{"compound": "orthorhombic BaPbSn2O6", "space_group": "Amm2", "system": "under biaxial strain of +1% in the (001) plane, other dimensions fixed", "method": "PBEsol", "remark": "without LO-TO splitting", "maximum zone-center phonon frequency (no LO-TO splitting) [1/cm]": 655}
{"compound": "orthorhombic TiWO5", "space_group": "Pmn21", "method": "MACE-MPA-0 (machine-learned potential)", "remark": "without LO-TO splitting", "maximum zone-center phonon frequency (no LO-TO splitting) [1/cm]": 880}
{"compound": "hcp Co", "system": "under biaxial strain of +3.6% in the (0001) plane, other dimensions fixed", "method": "EAM (force field)", "remark": "without LO-TO splitting", "maximum zone-center phonon frequency (no LO-TO splitting) [1/cm]": 323}
{"compound": "ZnTe5", "space_group": "Pmna", "method": "PET-OMAD-S (machine-learned potential)", "remark": "without LO-TO splitting", "maximum zone-center phonon frequency (no LO-TO splitting) [1/cm]": 166}
{"compound": "hexagonal LaCdGe", "space_group": "P-6m2", "method": "PET-OMat-S (machine-learned potential)", "remark": "without LO-TO splitting", "maximum zone-center phonon frequency (no LO-TO splitting) [1/cm]": 203}
{"compound": "WC-type MoC", "method": "PBEsol", "remark": "without LO-TO splitting", "maximum zone-center phonon frequency (no LO-TO splitting) [1/cm]": 609}
{"compound": "rutile TiO2", "system": "-2% biaxial strain parallel to (001)", "method": "GFN1-xTB (tight binding)", "remark": "without LO-TO splitting", "maximum zone-center phonon frequency (no LO-TO splitting) [1/cm]": 712, "expt.": "unstrained TiO2 (rutile, P42/mnm): highest zone-centre phonon = 826 cm⁻¹ (B2g, highest Raman-active mode)"}
{"compound": "rhombohedral AgCuNiSn", "space_group": "R3m", "method": "MACE-MPA-0 (machine-learned potential)", "remark": "without LO-TO splitting", "maximum zone-center phonon frequency (no LO-TO splitting) [1/cm]": 196}
{"compound": "trigonal PbSnC2", "space_group": "P3m1", "method": "r2SCAN", "remark": "without LO-TO splitting", "maximum zone-center phonon frequency (no LO-TO splitting) [1/cm]": 634}
{"compound": "B20 CoSi", "space_group": "P213", "system": "-1% biaxial strain in the (001) plane", "method": "PET-OMat-S (machine-learned potential)", "remark": "without LO-TO splitting", "maximum zone-center phonon frequency (no LO-TO splitting) [1/cm]": 439, "expt.": "unstrained CoSi (P213): highest zone-centre phonon = 420 cm⁻¹ (single crystal, infrared reflectivity)"}
{"compound": "MnP-type NiSi", "system": "+2% biaxial strain parallel to (001)", "method": "PET-OMat-S (machine-learned potential)", "remark": "without LO-TO splitting", "maximum zone-center phonon frequency (no LO-TO splitting) [1/cm]": 398, "expt.": "NiSi (Pnma): highest zone-centre phonon = 398 cm⁻¹ (film, Raman scattering at room temperature)"}
{"compound": "PtFe5", "space_group": "Cmmm", "method": "EAM (force field)", "remark": "without LO-TO splitting", "maximum zone-center phonon frequency (no LO-TO splitting) [1/cm]": 319}
{"compound": "trigonal Li2FeP2Te6", "space_group": "P312", "method": "PET-OMat-S (machine-learned potential)", "remark": "without LO-TO splitting", "maximum zone-center phonon frequency (no LO-TO splitting) [1/cm]": 399}
{"compound": "hexagonal Pt2NiCu", "space_group": "P-6m2", "method": "EAM (force field)", "remark": "without LO-TO splitting", "maximum zone-center phonon frequency (no LO-TO splitting) [1/cm]": 266}
{"compound": "rhombohedral KInS2", "space_group": "R-3m", "system": "under biaxial strain of +1.5% in the (0001) plane, other dimensions fixed", "method": "PBEsol", "remark": "without LO-TO splitting", "maximum zone-center phonon frequency (no LO-TO splitting) [1/cm]": 270}
{"compound": "MgCdHg3Te5", "space_group": "Imm2", "method": "PET-OMat-S (machine-learned potential)", "remark": "without LO-TO splitting", "maximum zone-center phonon frequency (no LO-TO splitting) [1/cm]": 250}